Crystal, Space group, System, Method, Result, experiment
Ag2HgGeS4, #121, -, DSH, calculated lowest direct bandgap 1.583 eV, -
intermetallic LiNbRhGa, #216, -, HSE06, E_form -0.67 eV atom⁻¹, -
fluorite-type PtAl2, Fm-3m, -3.6% uniaxial strain along [001], LDA, volume 16.7 Å³ per atom, unstrained PtAl2 (Fm-3m): volume = 17.20 Å³/atom (diffraction)
SnIn4Se7 (tin indium selenide), #164, -, rVV10, volume 26.8 Å³ per atom, -
BaSnSSe, Pmm2, -, B1WC, calculated band gap 1.03 eV, -
intermetallic VRu2Zn, #123, at 12 GPa, HSE06, calculated band gap 0.00 eV, -
In3Al3P5As, #8, -, PET-OMat-S (machine-learned potential), bulk modulus B_0 67 GPa, -
L12 TaCo3, #221, +1.6% biaxial strain in the (111) plane, HSE06, "electronic DOS in a window of about ±0.2 eV centered on the Fermi energy 0.352 states/eV per atom; mean magnitude of the group velocity on the Fermi surface 4.356 10⁵ m/s; E_strain 10.86 meV atom⁻¹; average in-plane normal stress (+ tensile, − compressive) 9.033 GPa", -